TiSi2O6 (space group C2, No. 5), +1% (100) biaxial strain / r2SCAN meta-GGA / cell volume per atom: 15 Å³ per atom
PtPdSe2S2, sheet, +0.8% biaxial strain in its plane / DFT (PBE) / elastic strain energy: 1.206 meV per atom / mean normal membrane stress (tension positive): 1.071 N/m
WSeO6 (space group P4/mmm) / PET-OMat-S (machine-learned potential) / cell volume per atom: 14 Å³ per atom
NiCu2Al (space group P2/m, No. 10) / WC / average DOS within approximately ±0.2 eV of the Fermi level: 0.454 states/eV per atom / Fermi velocity averaged over the Fermi surface: 5.334 10⁵ m/s
Ru2N (space group R-3m, No. 166) / LAK / average DOS within approximately ±0.2 eV of the Fermi level: 1.065 states/eV per atom / Fermi velocity averaged over the Fermi surface: 4.235 10⁵ m/s
KTlAl2F8 (space group Cmmm, No. 65) / vdW-DF-cx / reciprocal of the direction-averaged inverse hole effective mass: 1.465 m₀
MnFe3 (space group R-3m, No. 166), -1% (11-20) biaxial strain / PET-OMat-S (machine-learned potential) / elastic strain energy: 2.300 meV per atom / ⟨σ∥⟩ (tension positive): -3.453 GPa
HfZrO4 (space group P21) / revPBE (remark: doubtful) / reciprocal of the direction-averaged inverse hole effective mass: 2.381 m₀
CsCuBr3 (space group C222_1, No. 20), -0.5% (010) biaxial strain / r2SCAN meta-GGA / cell volume per atom: 31 Å³ per atom [measured: unstrained CsCuBr3 (C2221): volume = 30.98 Å³/atom (diffraction)]
NaMgHBr2 (space group Pmmm, No. 47), P = 0.5 GPa / DFT (PBEsol) / length of lattice vector a: 3.692 Å / b-axis lattice constant: 3.741 Å / length of lattice vector c: 7.409 Å / density: 3.377 g cm⁻³ / mean nearest-neighbour distance: 2.457 Å / shortest H nearest-neighbour distance: 1.846 Å
KSrZrNbO6 (space group F-43m, No. 216) / SevenNet-l3i5 (machine-learned potential) / ΔEf: -2.8 eV atom⁻¹
MnSe (space group R-3m, No. 166), +1% (0001) biaxial strain / vdW-DF / largest local spin magnetic moment μ_spin: 4.369 μ_B
La5Ni6Al9 (space group R-3m, No. 166) / DFT (PBE) / length of lattice vector a: 6.445 Å / length of lattice vector c: 33.29 Å
WSeTe (space group P63mc), -2.25% biaxial strain in the (0001) plane / optB88-vdW / cell volume per atom: 23 Å³ per atom
δ2-MoN / r2SCAN meta-GGA / average DOS within approximately ±0.2 eV of the Fermi level: 0.465 states/eV per atom / Fermi velocity averaged over the Fermi surface: 7.144 10⁵ m/s
TaCrMo2N4 (space group P-6m2), -2.25% uniaxial strain along [11-20] / PET-OMat-S (machine-learned potential) / elastic strain energy: 7.726 meV per atom / longitudinal stress in uniaxial tension (+) or compression (−): -11.38 GPa